When scheelite NbCeO₄ is calculated with r2SCAN (remark: the magnetic order is undecided), the largest site-resolved magnetic moment is 0.94 μB, the saturation magnetic polarisation Js is 0.14 T and the min(E_non-FM) − EFM is 0.0 meV per magnetic atom. When rock-salt DySe is calculated with r2SCAN, the bulk elastic modulus is 89 GPa. When the (132) surface of Al7Ti8NbN16 (space group P-1) is calculated with r2SCAN, the surface energy σ is 1.51 J/m². When a (111) slab of A15 AuTa₃ (space group Pm-3n) is calculated with r2SCAN, the non-dissociative H₂ adsorption energy with the r2SCAN functional is -0.53 eV. We ran r²SCAN+rVV10 on the neutral point defect Vac_Ag in ordered AgGaSe₀.₅S₁.₅ (space group C2) (under silver-rich conditions) and found that its energy of formation is 0.87 eV. When Mn5As4 (space group Cmc21) is calculated with r2SCAN, the density is 6.13 g/cm³, the energy relative to competing phases is 22 meV/atom, the cohesion energy is 3.48 eV atom⁻¹ and the DOS(EF) is 0.35 per eV per atom. When a (100) slab of ordered In₀.₇₅Ga₀.₂₅Bi (space group P-43m) is calculated with RPBE (remark: on (100), C nearest to In, O to Bi and In), the RPBE dissociative adsorption energy of CO₂ (adjacent fragments) is 1.89 eV. When the (11-2) surface of LaBiO4 (space group P21/c) is calculated with r²SCAN+rVV10, the surface energy σ is 0.85 J/m². We ran r2SCAN on L10 PdFe and found that its largest site-resolved magnetic moment is 3.27 μB, its saturation magnetic polarisation Js is 1.49 T, its magnitude of the spin polarization at the Fermi level is 59 % and its min(E_non-FM) − EFM is 88 meV per magnetic atom. In experiments on it, the ordered moment is 3.01 μB (for Fe, extrapolated from room temperature to 0 K, by neutron diffraction). In experiments on PdFe (L1_0, P4/mmm), the saturation magnetisation is 1.382 T (298 K). When CuBaTeF (space group P4/nmm) is calculated with HSE06, the theoretical minimum direct band gap is 1.90 eV. Experiment gives it a band gap of 2.3 eV. When SrGeO₃ (space group Pm-3m) is calculated with evGW0 from r²SCAN, the Eg^dir (evGW₀) is 3.57 eV. As measured, it has a smallest direct gap of 3.5 eV (cubic perovskite). We ran r²SCANh on ordered Y₂Hf₀.₂₅Ti₀.₇₅SnO₇ (space group P2/m) and found that its theoretical E_gap is 4.34 eV. When AlLiK₂P₂ (space group Ibam) is calculated with HSE06+D3, the cell volume per atom is 21.3 Å³/atom. When Li2Ga7 (space group Cm) is calculated with HSE06, the theoretical E_gap is 0.31 eV. When ZnMg₂O₃ (space group Immm) is calculated with r²SCAN+rVV10, the modulus of elasticity in shear is 113 GPa and the E-modulus is 281 GPa. When a (110) slab of Y₂Ge₂O₇ (space group C2/m) is calculated with r2SCAN, the surface energy σ is 1.01 J/m². We ran r2SCAN on NiCoSi₄ (space group R-3m) and found that its electrical resistivity at 300 K is 6.4 μΩ-cm. When GaCdCuS₃ (space group Cm) is calculated with r2SCAN, the density is 4.58 g/cm³, the energy relative to competing phases is 28 meV/atom and the cohesion energy is 3.48 eV atom⁻¹. We ran r2SCAN on CrScO₃ (space group R-3) and found that its density is 4.51 g/cm³, its energy relative to competing phases is 54 meV/atom and its cohesion energy is 6.30 eV atom⁻¹. We ran derived from a search for surface states (r²SCAN) on HfMgN₂ (space group I4₁/amd) (remark: may differ on a face or cut of like energy) and found that its bulk bandgap retention at the surface with a semilocal functional is 83 %. We ran r²SCANh, of the electrons alone, at long wavelengths on Pd₈PbCa₇Te₈O₄₈ (space group P-3) and found that its refr. index is 2.126 and its double refraction is 0.430. When Ca2MgSb2 (space group Pnma) is calculated with r²SCAN+rVV10, the bulk elastic modulus is 36 GPa. When InBi₇Ge₆O₂₄ (space group R3) is calculated with r²SCANh, the theoretical minimum direct band gap is 4.28 eV, the theoretical band gap including spin-orbit coupling is 3.90 eV, the density is 7.00 g/cm³ and the energy relative to competing phases is 28 meV/atom. We ran the study of adsorption in HSE06+D4 (starting from r²SCAN's structures) on a (0001) slab of InAu₃Ag₃ (space group P6₃/m) and found that its E_ads(H) from HSE06+D4 is 0.07 eV, its E_ads(Cl) from HSE06+D4 is -0.83 eV and its E_ads(H) − E_ads(Cl) (HSE06+D4) is 0.90 eV. We ran RPBE on a (10-10) slab of Al₃PdNb₂ (space group P6₃/mmc) and found that its hydrogen adsorption energy calculated with the RPBE functional is -0.71 eV, its sulfur adsorption energy calculated with the RPBE functional is -2.65 eV and its ΔE_H* − ΔE_S* (RPBE) is 1.93 eV. When Be2Sn2As3P (space group C2) is calculated with r²SCAN+rVV10, the splitting between the lowest and next conduction bands at the conduction band minimum is 0.62 eV, the smallest separation ΔE_min to the next band for near-edge hole states is 0.01 eV, the mh* along the lightest direction is 0.23 m_0, the largest principal effective mass of holes is 0.67 m_0, the absolute VBM offset between spin channels is 0.00 eV and the vertical energy spacing from the valence band edge to the next band below is 0.01 eV. We ran r²SCAN+rVV10 on GaLa₆Si₂ (space group Immm) and found that its E_form is -0.55 eV atom⁻¹. We ran HSE06 on InMgAgSe₃ (space group Cm) and found that its theoretical minimum direct band gap is 1.25 eV. When BeZnTe₂ (space group I-42d) is calculated with the study of doping limits (r²SCAN+rVV10, against HSE06's band edges), the p-type doping limit relative to the valence band maximum is -0.75 eV and the n-type doping limit below the CBM is 0.91 eV. We ran r2SCAN on Ti₄NiS₈ (space group C2/m) and found that its E_form is -1.42 eV atom⁻¹. We ran HSE06 on orthorhombic CaBr₂ and found that its theoretical minimum direct band gap is 5.93 eV. We ran a fit to the RPA's screening (on r²SCAN's bands) on Mg2Al2S5 (space group P-3m1) and found that its range-separation parameter is 1.25 Å⁻¹.